DFT results

Cd<sub>6</sub>S<sub>4</sub>SeTe (space group #1), Ga substituting for Cd (Ga<sub>Cd</sub>) (next to 3 S and 1 Se), 1 in every 24 substituted | DFT (r2SCAN) | theoretical largest spacing between adjacent energy levels near the Fermi level 0.567 eV | theoretical energy separation between the highest filled and lowest empty states 0.000 eV
enargite Cu<sub>3</sub>AsS<sub>4</sub>, Mg substituting for As (Mg<sub>As</sub>), x_Mg = 12.5% | hybrid DFT (HSE06) | theoretical largest spacing between adjacent energy levels near the Fermi level 0.881 eV | theoretical energy separation between the highest filled and lowest empty states 0.000 eV; vs expt.: undoped Cu3AsS4 (Pmn21): band gap 1.24 eV
ordered Ge<sub>0.2</sub>Si<sub>0.8</sub> (space group #119) | DFT (r2SCAN) | lattice constant a 3.878 Å | unit-cell edge length c 27.41 Å
TaW<sub>3</sub>, (010) thin film, ~9 Å thick ({110} of the parent cubic lattice), outermost Ta replaced by Nb | hybrid DFT (HSE06) | density of states N(E) averaged over approximately E<sub>F</sub> ± 0.2 eV 0.509 states/eV per atom
Li<sub>2</sub>AuSn<sub>2</sub> (space group #70), Ag substituting for Au (Ag<sub>Au</sub>), 1 in every 6 substituted | DFT (r2SCAN) | lattice constant a 6.446 Å | cell parameter along the b axis 6.476 Å | unit-cell edge length c 19.92 Å | avg. dopant–NN distance (8 neighbors) 2.756 Å | relative change in volume per atom 0.188 %
(110) Sc<sub>2</sub>CoGa surface (space group #225), t<sub>film</sub> = 6.8 Å | SOGGA (remark: not the ground state; doubtful: it includes the strain energy of another functional's geometry) | specific surface energy 1.6 J/m2
Ti<sub>2</sub>WGe<sub>2</sub> (space group #127), neutral Ti vacancy (V<sub>Ti</sub>), vs. pure elements, 30 atoms/cell | DFT (PBEsol) | defect formation enthalpy ΔH<sub>f</sub> 2.9 eV
RbAgC<sub>2</sub> (space group #123) | hybrid DFT (HSE06) | theoretical VBM–CBM gap 3.7 eV
ordered PbSe<sub>0.25</sub>Te<sub>0.75</sub> (space group #6) | DD-RSH-CAM | theoretical largest spacing between adjacent energy levels near the Fermi level 0.633 eV | theoretical energy separation between the highest filled and lowest empty states 0.633 eV
(100) WPtNi<sub>2</sub> surface (space group #119), t<sub>film</sub> = 7.3 Å | EAM (force field) | specific surface energy 2.2 J/m2
(100) ScW surface (space group #129), t<sub>film</sub> = 11.2 Å | DFT (r2SCAN) | work function 3.5 eV
Ba<sub>2</sub>Au<sub>2</sub>Sn (space group #12) | DFT (PBEsol) | density of states N(E) averaged over approximately E<sub>F</sub> ± 0.4 eV 0.445 states/eV per atom
MgTeMoO<sub>6</sub>, Ta substituting for Mo (Ta<sub>Mo</sub>) in a sheet, 1 in every 4 substituted | HSEsol | theoretical largest spacing between adjacent energy levels near the Fermi level 2.600 eV | theoretical energy separation between the highest filled and lowest empty states 0.982 eV | net μ<sub>spin</sub> per cell 1 Bohr magnetons | largest local spin magnetic moment μ<sub>spin</sub> 0.221 Bohr magnetons
Nb<sub>2</sub>MoCo (space group #225), Zr substituting for Nb (Zr<sub>Nb</sub>), 1 in every 16 substituted | PET-OMat-S (machine-learned potential) | ΔE<sub>sub</sub> -0.3 eV
Pd<sub>12</sub>CuSn<sub>3</sub> (space group #123), neutral antisite Cu on the Pd sublattice (Cu<sub>Pd</sub>) (site 2 of 5), vs. pure elements, 32 atoms/cell | DFT (PBEsol) | defect formation enthalpy ΔH<sub>f</sub> 0.4 eV
Al<sub>3</sub>As<sub>2</sub>Sb (space group #1) | DFT (r2SCAN) | lattice constant a 4.133 Å | cell parameter along the b axis 7.166 Å | unit-cell edge length c 10.93 Å
ordered LaP<sub>0.25</sub>Sb<sub>0.5</sub>As<sub>0.25</sub> (space group #65) | DFT (PBEsol) | volume per atom 31 Å3/atom
CaMnRuGe2 (space group I-4m2) | DFT (PBEsol) | volume per atom 17 Å3/atom
SrFeCr<sub>2</sub>O<sub>8</sub> (space group #147), F substituting for O (F<sub>O</sub>) (1-fold site), 1 in every 24 substituted | r2SCAN+rVV10 | density of states N(E) averaged over approximately E<sub>F</sub> ± 0.4 eV 0.226 states/eV per atom | spin polarisation of the electronic states near the Fermi level -55.27 % | net μ<sub>spin</sub> per cell 15 Bohr magnetons | largest local spin magnetic moment μ<sub>spin</sub> 3.776 Bohr magnetons
Hf6GeAs2 (space group P31m), neutral O interstitial, 27-atom cell, from the pure elements | hybrid DFT (HSE06) (remark: doubtful: it includes the strain energy of another functional's geometry) | defect formation enthalpy ΔH<sub>f</sub> -3.5 eV
Ba<sub>2</sub>Au (space group #164), Ag substituting for Au (Ag<sub>Au</sub>), 1 in every 9 substituted | DFT (r2SCAN) | density of states N(E) averaged over approximately E<sub>F</sub> ± 0.4 eV 0.840 states/eV per atom
Fr2WBr6, slab model of the (111) surface, slab thickness of about 12 Å, indexed in the ordered cell, Br atoms nearest the surface replaced with I | HSEsol | density of states N(E) averaged over approximately E<sub>F</sub> ± 0.2 eV 0.782 states/eV per atom
La3Co (space group Pnma), (001) surface, 16.2 Å film | AM05 | work function 1.6 eV
RuNi<sub>2</sub>Cu (space group #187) | hybrid DFT (HSE06) | density of states N(E) averaged over approximately E<sub>F</sub> ± 0.2 eV 0.579 states/eV per atom | mean carrier speed at the Fermi energy 5.629 10⁵ m/s